Simulation summary

MoS$_3$, two-dimensional crystal, uniaxially strained by +0.75% along a shortest lattice vector by DFT-PBE (remark: doubtful: the cells may differ in a second way, such as a distortion that only some of them made, so their differences needn't come from the stated change) -> electron effective mass 1.73 mₑ
ordered InSe$_{0.5}$S$_{0.5}$ (P$\bar{6}$m2) by PBE+D3(BJ) -> mean atomic volume 28 A^3/atom
2H-CuGaO$_2$ by PET-OMat-S (machine-learned potential) (remark: without LO-TO splitting) -> highest Γ-point phonon frequency 715 cm^-1; vs lab value: CuGaO2 (rhombohedral delafossite, R-3m): highest zone-centre phonon = 729 cm⁻¹ (Raman spectroscopy)
Ti4CAs (I-4m2) by DFT-PBEsol -> electronic density of states near the Fermi level (within about 0.2 eV) 0.917 states/eV per atom
Mn$_2$IrCoGe$_2$ (P$\bar{6}$m2), (0001)-plane biaxial strain: +1% by MACE-MPA-0 (machine-learned potential) -> mean atomic volume 14 A^3/atom
Ru$_3$SnC (Pm$\bar{3}$m), cell parameters taken from Mn$_3$SnC by DFT-PBE -> theoretical band-gap energy 0.0 eV
KLiNb2O6 (C2), +1.6% biaxial strain in the (001) plane by rSCAN (remark: doubtful) -> directionally averaged hole effective mass (harmonic mean) 1.915 mₑ
AuCu2Co (F-43m) by SevenNet-l3i5 (machine-learned potential) (remark: without LO-TO splitting) -> highest Γ-point phonon frequency 181 cm^-1
C (Fmmm), [100] axis strained by +2%, remaining dimensions unchanged by rev-vdW-DF2 -> lowest zone-centre optic mode frequency (negative when imaginary) 855.4 cm^-1
AgMo$_3$ (P4/mmm) by DFT-PBEsol -> ρ 10.43 g/cm³, mean distance to the closest neighbouring atom 2.710 Å, a-axis length 3.271 Å, cell length c 5.887 Å, average of the 8 shortest interatomic distances from the Ag site 2.812 Å
TiSnO4 (Cmmm) by DFT-PBEsol -> mean high-frequency relative permittivity 5.802, long-wavelength index of refraction (isotropic average) 2.409
RuCoPtCu (P4mm) by SevenNet-0 (machine-learned potential) -> enthalpy of formation 0.1 eV atom⁻¹
CoNi$_3$Cu$_8$ (Pm$\bar{3}$m) by PW91 -> electronic density of states near the Fermi level (within about 0.4 eV) 0.877 states/eV per atom, DOS spin polarization near E$_F$ -25.02 %, highest spin moment of any atom 1.621 μB
ScGe$_2$TaO$_6$ (Amm2) by MACE-MPA-0 (machine-learned potential) -> VRH shear modulus G 30.69 GPa, Hill Young's modulus E$_H$ 82.99 GPa, ν$_{VRH}$ 0.352, longitudinal acoustic velocity (polycrystalline average) 4.901 km s⁻¹, polycrystalline transverse sound velocity 2.343 km s⁻¹, Debye characteristic temperature from elastic data 326.5 K
Mo$_4$Re (C2/m), (001)-plane biaxial strain: +0.5% by PET-OMat-S (machine-learned potential) -> strain energy per atom 0.994 meV per atom, average in-plane stress (σ$_{xx}$ + σ$_{yy}$)/2 (tensile > 0) 2.029 GPa
Ir$_2$Pd (I4/mmm) by PET-OMat-S (machine-learned potential) (remark: without LO-TO splitting) -> highest Γ-point phonon frequency 189 cm^-1
MnCoB$_2$ (Pmn2$_1$) by DFT-PBE -> enthalpy of formation -0.4 eV atom⁻¹
LiFeNbO$_4$ (Imma), under +4.5% shear between [100] and [010] by vdW-DF-C09 -> net spin moment 0.6 μB/atom
anatase-type ZrO$_2$ by DFT-PBEsol -> enthalpy of formation -3.6 eV atom⁻¹; vs lab value: ZrO2 (baddeleyite, P21/c): formation enthalpy = -1097.5 kJ/mol, or -3.7915 eV/atom (298.15 K)
MoReTe4 (P-6m2), at 4 GPa by r2SCAN+rVV10 (remark: doubtful) -> density of states at the Fermi energy 0.671 states/eV per atom
ordered Sn$_{0.25}$Ge$_{0.75}$Se (Pm) by PBE0@PBE -> theoretical lowest direct band-gap energy E$_{dir}$ 1.954 eV
Sr2HfTiO6 (Amm2) by DFT-PBEsol -> lowest zone-centre optic mode frequency (negative when imaginary) 72.89 cm^-1
ordered Hf$_{0.25}$Ti$_{0.75}$O$_2$ (Cmmm), (010)-plane biaxial strain: +1.5% by DFT-PBEsol -> theoretical lowest direct band-gap energy E$_{dir}$ 2.019 eV
Bi2FeAlO6 (R3), +4.5% shear strain between [1-100] and [0001] by DFT-PBEsol (remark: doubtful) -> electron effective mass 5.49 mₑ
Ge$_2$CO$_6$ (C2), under +3% shear between [010] and [100] by DFT-PBEsol -> mean distance to the closest neighbouring atom 1.546 Å, shortest O–neighbor distance in the first coordination shell 1.392 Å, first-shell O bond distance (max.) 1.740 Å
Ta$_2$I$_2$F$_{11}$ (C2) by rev-vdW-DF2 -> enthalpy of formation -2.8 eV atom⁻¹
Ga3AlAs4 (R3m), +1.5% uniaxial strain along [1-100] by DFT-PBEsol -> theoretical band-gap energy 0.5 eV; vs lab value: Ga0.75Al0.25As (alloy, F-43m): band gap = 1.81 eV (film, 300 K, direct, reflectivity)
TiW (Cmmm) by DFT-PBE -> ρ 11.89 g/cm³, mean distance to the closest neighbouring atom 2.747 Å, a-axis length 3.172 Å, cell length b 4.548 Å, cell length c 4.485 Å, shortest interatomic distance involving W 2.747 Å
PtNi (Pmmn) by SevenNet-l3i5 (machine-learned potential) -> enthalpy of formation 0.0 eV atom⁻¹; vs lab value: PtNi (P4/mmm): formation enthalpy = -19 kJ/mol (298 K, calorimetry)
KGeAsCl2 (P-6m2), at 1.5 GPa by DFT-PBE -> ΔV/V -5.352 %
pyrochlore Lu$_2$Hf$_2$O$_7$ by DFT (LDA) (remark: doubtful: it includes the strain energy of another functional's geometry) -> enthalpy of formation -3.9 eV atom⁻¹
27R-SiC, uniaxially strained by -1% along [1$\bar{1}$00] by EDIP (force field) -> strain energy per atom 1.260 meV per atom, uniaxial stress σ (positive in tension) -3.887 GPa